Computed values

| Compound | Space group | Case | Theory | Remark | Result | measured |
|---|---|---|---|---|---|---|
| Ga5PAs4 | No. 160 | (0001) biaxial strain, ε = +1% | HSE03 | - | computed energy band gap 1.24 eV | unstrained GaP0.2As0.8 (alloy, F-43m): band gap 1.65 eV (300 K, direct, electroreflectance) |
| In2TeS | Fmmm | +2% biaxial strain in the (010) plane | r²SCAN | - | volume per atom 31.0 Å^3/atom | - |
| Sn2ZnCdO6 | No. 146 | (10-10) biaxial strain, ε = +3% | GGA-PBEsol | - | E(ε) − E(0) 11.95 meV per atom; mean in-plane stress σ_∥ (positive = tensile) 4.633 GPa | - |
| R-phase bismuth ferrite | - | - | optB86b-vdW | - | computed smallest direct gap 0.958 eV | - |
| CaAu2Si2 | I4/mmm | on the lattice of LaAu2Si2 | RPBE | - | D(E) averaged from about 0.2 eV below to about 0.2 eV above E_F 0.283 states/eV per atom | - |
| tungsten disulfide (WS2) | - | ultrathin sheet, under an in-plane biaxial strain of -2% | r²SCAN | - | ionization energy 5.86 eV | - |
| ferroelectric LiTaO3 | R3c | +1.2% biaxial strain in the (11-20) plane | DFT-LDA | - | computed smallest direct gap 3.643 eV | unstrained LiTaO3 (R3c): smallest direct gap 4.9 eV (298 K) |
| YAlBN3 | P3m1 | - | DFT-LDA | - | enthalpy of formation -1.05 eV atom⁻¹ | - |
| ZnSnSeTe | No. 156 | - | GGA-PBEsol | - | computed energy band gap 0.44 eV | - |
| SnGe3Te4 | No. 6 | - | rev-vdW-DF2 | - | crystallographic density D_x 6.048 g/cm³; average nearest-neighbor distance ⟨d_NN⟩ 2.814 Å; lattice constant a 4.577 Å; unit cell dimension b 4.266 Å; c 11.91 Å; cell angle beta (conventional cell) 91.08 deg | - |
| CuPtCoFe5 | No. 123 | - | r²SCAN | doubtful: it includes the strain energy of another functional's geometry | enthalpy of formation -0.05 eV atom⁻¹ | - |
| NiPtFe6 | No. 187 | - | MACE-MPA-0 (machine-learned potential) | - | incompressibility 140 GPa | - |
| Li5PS4Cl2 | Amm2 | -1.5% uniaxial strain along [010] | r²SCAN | - | volume per atom 18.3 Å^3/atom | - |
| GaAlSc2Mg2O8 | No. 6 | +1.6% [100] uniaxial strain | DFT-LDA | - | E(ε) − E(0) 1.570 meV per atom; uniaxial stress (tension positive) 3.102 GPa | - |
| Zn3Hg3S5Te | No. 156 | - | Stillinger-Weber (force field) | - | volume per atom 23.8 Å^3/atom | - |
| K2NaAsCl6 | Fm-3m | at 1 GPa | r2SCAN+D3(BJ) | - | volume per atom 25.7 Å^3/atom | - |
| Li2Na2SSe | No. 160 | - | GGA-PBE | doubtful | directionally averaged hole effective mass (harmonic mean) 0.805 m0 | - |
| SnTaTe4 | - | ultrathin sheet, under an in-plane biaxial strain of +1% | GGA-PBEsol | without LO-TO splitting | top zone-centre optical mode 178 1/cm | - |
| ScIn2N3 | Cmc21 | +1% uniaxial strain along [001] | r2SCAN+rVV10 | - | computed energy band gap 1.83 eV | - |
| AlInTi4N2 | No. 187 | (11-20) biaxial strain, ε = -2.4% | GGA-PBEsol | - | lattice constant a 2.968 Å; c 13.40 Å; crystallographic density D_x 5.757 g/cm³; average nearest-neighbor distance ⟨d_NN⟩ 2.233 Å; minimum first-shell distance around Al 2.760 Å; longest Al–neighbour distance in the first coordination sphere 3.058 Å | - |
| PtTiS2Se2 | No. 164 | (0001) biaxial strain, ε = +3% | rev-vdW-DF2 | - | lattice constant a 3.692 Å; c 10.62 Å; crystallographic density D_x 6.159 g/cm³; average nearest-neighbor distance ⟨d_NN⟩ 2.507 Å; minimum first-shell distance around S 2.497 Å; longest S–neighbour distance in the first coordination sphere 2.497 Å | - |
| CdHgSe2 | No. 156 | under an applied pressure of 2 GPa | HSE | - | computed smallest direct gap 0.272 eV | - |
| spinel magnesium gallate | - | - | GGA-PBEsol | - | computed smallest direct gap 3.296 eV | - |
| IrPtSi2 | P21/m | -1.2% biaxial strain in the (001) plane | r²SCAN | - | D(E) averaged from about 0.2 eV below to about 0.2 eV above E_F 0.122 states/eV per atom | - |
| 4H-zinc sulphide | - | - | SevenNet-l3i5 (machine-learned potential) | - | volume per atom 20.3 Å^3/atom | volume 19.81 Å³/atom (4-layer polytype, diffraction) |
| ZrTiN2 | No. 187 | - | DFT-LDA | - | crystallographic density D_x 6.710 g/cm³; average nearest-neighbor distance ⟨d_NN⟩ 2.160 Å; lattice constant a 3.024 Å; c 5.221 Å; average nearest-neighbor distance at the 6-coordinate Ti site 2.138 Å | - |
| NbTaP2 | No. 44 | (010) biaxial strain, ε = -0.5% | PET-OMat-S (machine-learned potential) | without LO-TO splitting | top zone-centre optical mode 386 1/cm | - |
| zinc-blende hafnium nitride | - | - | r²SCAN | doubtful: it includes the strain energy of another functional's geometry | total energy with respect to the P63/mmc structure 239.7 meV per atom | - |
| GaAgSeTe | - | ultrathin sheet, with the lattice vectors of InGaSeTe | WC | - | D(E) averaged from about 0.2 eV below to about 0.2 eV above E_F 0.669 states/eV per atom | - |
| molybdenum disulphide (MoS2) | - | ultrathin sheet, under an in-plane biaxial strain of -1.6% | GGA-PBEsol | - | E(ε) − E(0) 8.654 meV per atom; average in-plane stress (tensile positive) -2.980 N/m | - |
| magnesium titanate (MgTiO3) | No. 99 | with the lattice vectors of MgHfO3 | DFT-LDA | - | average nearest-neighbor distance ⟨d_NN⟩ 1.896 Å; average nearest-neighbor distance at the 5-coordinate Ti site 1.952 Å | - |
| NbTaRb2O6 | No. 225 | - | HSE06@PBE | - | computed energy band gap 3.52 eV | - |